DFT results

According to r2SCAN+rVV10, the lithium lanthanum nitride LiLa₃N (Pm3̄m, #221) has a calculated bandgap of 0.00 eV. According to HSE06 hybrid DFT, ZnGaAlGeN₄ (P2₁, #4) has a calculated bandgap of 3.55 eV. According to HSE06 hybrid DFT, ordered In₀.₃₇₅Ga₀.₃₇₅Al₀.₂₅As (I4̄3m, #217) has a calculated bandgap of 1.35 eV. At the HSE06 hybrid DFT level, lanthanum oxytelluride (I4/mmm, #139) shows a calculated bandgap of 2.78 eV. At the HSE06 hybrid DFT level, CuMgBeInTe₄ (Pc, #7) shows a calculated bandgap of 1.87 eV. At the HSE06 hybrid DFT level, the thallium aluminum arsenide TlAlAs₂ (P4̄m2, #115) shows a calculated bandgap of 0.47 eV. According to HSE06 hybrid DFT, BiHgO₂Cl (P2₁/m, #11) has a calculated bandgap of 3.12 eV. At the r2SCAN meta-GGA level, the ruthenium iridium boride RuIr₂B₂ (P6₃/mmc, #194) shows a calculated bandgap of 0.00 eV. According to HSE06 hybrid DFT, the barium lead selenide BaPbSe₂ (C2/c, #15) has a calculated bandgap of 2.25 eV. At the HSE06 hybrid DFT level, Li₂ZnGaAlS₅ (C2, #5) shows a calculated bandgap of 4.15 eV. At the r2SCAN meta-GGA level, ordered In₀.₈Al₀.₂N (I4̄, #82) shows a calculated bandgap of 0.63 eV. At the r2SCAN meta-GGA level, intermetallic La₂Pd₂Al (Immm, #71) shows a calculated bandgap of 0.00 eV. According to HSE06 hybrid DFT, Rb₇Ga(BF₄)Br₇ (R3m, #160) has a calculated bandgap of 4.81 eV. According to DD-r2SCANH with spin-orbit coupling, SrZrO3 (Pnma) has a calculated bandgap of 6.34 eV. According to HSE06 hybrid DFT, SrHf(BO₃)₂ (R3̄c, #167) has a calculated bandgap of 7.18 eV. According to r2SCAN meta-GGA, WSi₂N₄ (P6₃/mmc, #194) has a calculated bandgap of 2.13 eV. At the HSE06 hybrid DFT level, the rubidium lead bromide Rb₂PbBr₄ (Pbca, #61) shows a calculated bandgap of 3.39 eV. According to r2SCAN meta-GGA, KIr2Si2 (I4/mmm) has a calculated bandgap of 0.00 eV. At the HSE06 hybrid DFT level, the cesium silver selenide CsAg₅Se₃ (P4₂/mnm, #136) shows a calculated bandgap of 0.67 eV. When Cu3VS4 (P-43m) is measured, the band gap is 1.3 eV (infrared absorption edge). According to r2SCANh, sulvanite Cu₃VS₄ (P4̄3m, #215) has a calculated bandgap of 1.86 eV. According to HSE06 hybrid DFT, YB3C3 (Pm-3n) has a calculated bandgap of 1.04 eV. According to HSE06 hybrid DFT, ordered Zr₀.₅Ti₀.₅MoO₅ (P1̄, #2) has a calculated bandgap of 3.42 eV. According to r2SCAN meta-GGA, the magnesium titanium oxide Mg₂TiO₃ (P6̄m2, #187) has a calculated bandgap of 1.33 eV. According to r2SCAN meta-GGA, Hf₄BN₃ (Pm3̄m, #221) has a calculated bandgap of 0.00 eV. At the r2SCAN meta-GGA level, the zirconium nitride Zr₁₅N₁₆ (P1̄, #2) shows a calculated bandgap of 0.00 eV. According to r2SCAN meta-GGA, GeNb₃N₄ (P3̄m1, #164) has a calculated bandgap of 0.00 eV. According to HSE06 hybrid DFT, ordered Mg₀.₅Zn₁.₅NbIr (I4̄2d, #122) has a calculated bandgap of 0.79 eV. According to r2SCAN meta-GGA, Sr₂NiSbO₆ (I4/m, #87) has a calculated bandgap of 0.20 eV. According to HSE06 hybrid DFT, Sr21Eu2O24 (P2/m) has a calculated bandgap of 3.36 eV. According to DD-r2SCANH with spin-orbit coupling, ordered ZnSn₀.₅Ge₀.₅As₂ (I4̄, #82) has a calculated bandgap of 0.70 eV. According to HSE06 hybrid DFT, the cerium hafnium oxide Ce₂HfO₅ (C2/c, #15) has a calculated bandgap of 2.45 eV. Measurements on As2Te2Se (amorphous) find an optical gap of 0.83 eV (298 K, photon energy where absorption coefficient is about 8 cm-1, optical transmission). At the HSE06 hybrid DFT level, As₂Te₂Se (R3̄m, #166) shows a calculated bandgap of 0.76 eV.